Simulation summary

| Formula | Space group | Case | Functional | Result | experimental value |
|---|---|---|---|---|---|
| MgZnSi₂P₄ | C2 | - | r2SCAN | volume 20 Å³ per atom | - |
| calcium acetylide | C2/m | - | r2SCAN | volume 16 Å³ per atom | CaC2 (P-1): volume = 16.32 Å³/atom (diffraction) |
| YRh₂GeSi | P4/nmm | - | r2SCAN | formation energy -1.1 eV per atom | - |
| KTaI₃Cl₃ | R3m | - | r2SCAN+rVV10 | volume 39 Å³ per atom | - |
| C₆N₄Cl₄ | C2/m | - | r2SCAN+D4 | density 1.99 g/cm³; energy above competing phases 138 meV/atom | - |
| LiEuAlF6 | F-43m | - | r2SCAN+rVV10 | volume 12 Å³ per atom | - |
| La4Al3O10 | I4/mmm | - | PBE | computed band gap 0.0 eV | - |
| calcium titanium oxide CaTi₂O₄ | Cmcm | compare: mixture | BEEF-vdW against the same mixture | energy in BEEF-vdW above the mixture of its competing phases 28 meV per atom | - |
| sodium cobalt arsenide NaCo₂As₂ | I4/mmm | - | r2SCAN | density 5.68 g/cm³; energy above competing phases -13 meV/atom; cohesive energy 3.56 eV/atom; states at Fermi level 0.39 per eV per atom | - |
| FeAlO3 | R3c | - | r2SCAN | formation energy -2.5 eV per atom | - |
| lithium manganese phosphide LiMnP | Pnma | - | HSE06 | largest atomic moment 4.08 μB; magnetisation 0.00 T | - |
| manganese iron arsenide MnFe₆As | I4/mmm | - | r2SCAN | volume 12 Å³ per atom | - |
| neptunium ruthenium silicide NpRu₂Si | Fm-3m | - | r2SCAN | shear modulus 32.8 GPa; Young's modulus 93 GPa | - |
| lithium nickel manganese oxide Li₂NiMnO₄ | P2/m | - | r2SCAN+U | magnetic moment 0.0 μB per atom | - |
| protactinium nickel silicide PaNiSi | P-3m1 | - | r2SCAN | bulk modulus 156 GPa | - |
| TiVCl4 | P2/c | - | r2SCAN+U+rVV10 | density 3.00 g/cm³; energy above competing phases 142 meV/atom | - |